We ran r2SCAN on BaSrIn₄O₈ in Pm and found that its density is 6.311 g/cm³, its mean distance to the nearest neighbour is 2.223 Å, its lattice constant a is 6.341 Å, its lattice constant b is 4.319 Å, its lattice constant c is 7.955 Å and its β of the conventional cell is 101.3 °.
When NbV₂C₂ in R3̄m is calculated with HSE06 (remark: without LO-TO splitting), the highest zone-center phonon frequency is 663 cm⁻¹.
We ran r2SCAN0 on Ag2HgGeS3Te in Cm (remark: doubtful) and found that its calculated smallest direct gap is 1.833 eV.
We ran r2SCAN on IrAgCuGa in F4̄3m and found that its density of states within about 0.2 eV of the Fermi level is 0.349 states/eV per atom, its mean Fermi velocity is 7.811 10⁵ m/s, its Drude plasma energy (mean over directions) is 6.802 eV and its resistivity times mean free path, ρλ (mean over directions) is 9.320 10⁻¹⁶ Ω m².
When Zr₂Fe₂Al in Immm (-1.5% strain applied along the [100] axis) is calculated with EAM (force field) (remark: without LO-TO splitting), the highest zone-center phonon frequency is 365 cm⁻¹.
When Ba3MgO in Pm-3m (+2% biaxial strain in the (001) plane) is calculated with r2SCAN, the lowest optical phonon at the zone centre (negative if imaginary) is -47.64 cm⁻¹.
When NaTiFeBiO6 in R3 is calculated with PBEsol (remark: doubtful), the shear modulus (Hill average) is 81.11 GPa, the Young's modulus (Hill average) is 201.3 GPa, the elastic constant C11 is 284.8 GPa, the elastic constant C12 is 118.3 GPa, the elastic constant C13 is 61.78 GPa and the elastic constant C33 is 170.3 GPa.
When Zr₆Ti₄AgPd in I4/mmm is calculated with PET-MAD-S 1.6 (machine-learned potential), the lowest optical phonon at the zone centre (negative if imaginary) is 53.14 cm⁻¹.
When CoCu₂Al in Pmmm is calculated with PBEsol, the resistivity at 300 K is 11 μΩ cm.
We ran HSE06 on SrCuFeB₂ in I4̄m2 (remark: doubtful) and found that its volume is 15 Å³ per atom.
Experiment gives unstrained SnSe2 (P-3m1) a smallest direct gap of 1.62 eV (optical measurement). We ran HSE06+D3(BJ) on 1T-SnSe2 in P-3m1 (+4.5% uniaxial strain along [11-20], other dimensions held) and found that its calculated smallest direct gap is 1.458 eV, its energy relative to the unstrained cell is 17.75 meV/atom and its uniaxial stress, positive in tension is 4.553 GPa.
When Cd₃ZnTe₄ in Amm2 (-1.5% strain applied along the [100] axis) is calculated with bond-order (force field), the energy relative to the unstrained cell is 1.073 meV/atom and the uniaxial stress, positive in tension is -0.706 GPa.
We ran PET-OMat-S (machine-learned potential) on GeSi2 in P-3m1 (-1.5% biaxial strain in the (0001) plane) and found that its mean lattice thermal conductivity at 300 K is 67.22 W/(m K), its lattice thermal conductivity across the c axis at 300 K is 74.68 W/(m K), its lattice thermal conductivity along the c axis at 300 K is 52.29 W/(m K) and its mean lattice thermal conductivity at 300 K with a single isotope of each element is 77.47 W/(m K).
When MgZnGeS4 in I-4 (+2.4% uniaxial strain along [110]) is calculated with r2SCAN, the static dielectric constant is 8.
We ran HSE12 on ZrPd2Ga in Fm-3m and found that its calculated band gap is 0.0 eV.
We ran r2SCAN on PbSi₇ in Cm and found that its volume is 22 Å³ per atom.
When Y₃Se₂SF₃ in R32 is calculated with PBEsol, the static dielectric constant is 18.
Experiment gives Zn5In2S8 (P3m1) a band gap of 2.88 eV (powder, diffuse reflectance). We ran HSE06 on Zn₅In₂S₈ in I4̄m2 and found that its calculated smallest direct gap is 2.658 eV.
We ran PBEsol on KNaLiVS4 in I-4 and found that its mean electron effective mass is 1.37 electron masses.
We ran HSE12s on Mg₂PtZn in Fm3̄m and found that its calculated band gap is 0.0 eV.
We ran PBEsol on Mg₂NiSi in P6₃/mmc and found that its density of states within about 0.2 eV of the Fermi level is 0.343 states/eV per atom, its shear modulus (Hill average) is 58.62 GPa, its Young's modulus (Hill average) is 142.8 GPa, its elastic constant C11 is 205.3 GPa, its elastic constant C12 is 77.25 GPa and its elastic constant C13 is 39.31 GPa.
When TiMo₃CN₃ in Pm3̄m is calculated with HSE06, the calculated band gap is 0.0 eV.
When Sn₂PtS₄Se₂ in C2/m (-1% isotropic strain within the (100) plane) is calculated with rev-vdW-DF2, the calculated band gap is 0.2 eV.
When AuCuSn in Imm2 is calculated with r2SCAN, the volume is 19 Å³ per atom.
When lithium aluminum oxide (LiAlO₂) in I4̄2d is calculated with vdW-DF, the lowest optical phonon at the zone centre (negative if imaginary) is 287.3 cm⁻¹.
Experimentally, SnO2 (P42/mnm) has a band gap of 3.6 eV (n-type). We ran TASK on tetragonal rutile stannic oxide (at p = 4.5 GPa) and found that its calculated smallest direct gap is 2.932 eV.
When Al₆P₃AsSb₂ in P3m1 is calculated with PBEsol (remark: without LO-TO splitting), the highest zone-center phonon frequency is 442 cm⁻¹.
When unstrained CdF2 (Fm-3m) is measured, the volume is 13.03 Å³/atom (diffraction). When fluorite cadmium(II) fluoride (-0.75% strain applied along the [111] axis) is calculated with PET-MAD-S 1.6 (machine-learned potential), the volume is 13 Å³ per atom.
Measurements on unstrained HfSiO4 (amorphous) find a band gap of 6.0 eV. When HfSiO4 in I41/amd (+2% biaxial strain in the (100) plane, other dimensions held) is calculated with r2SCAN+SOC, the calculated band gap is 5.8 eV.
We ran r2SCAN on TiTa₄ in R3̄m (remark: without LO-TO splitting) and found that its highest zone-center phonon frequency is 189 cm⁻¹.
When BaAl₂Ge₂ in I4/mmm is calculated with PBEsol, the resistivity at 300 K is 24 μΩ cm.
We ran r2SCAN on ruthenium aluminide (RuAl) in P4/mmm and found that its reflectance at 589 nm is 39.06 %, its extinction coefficient at 589 nm is 1.590 and its extinction coefficient at 193 nm is 0.821.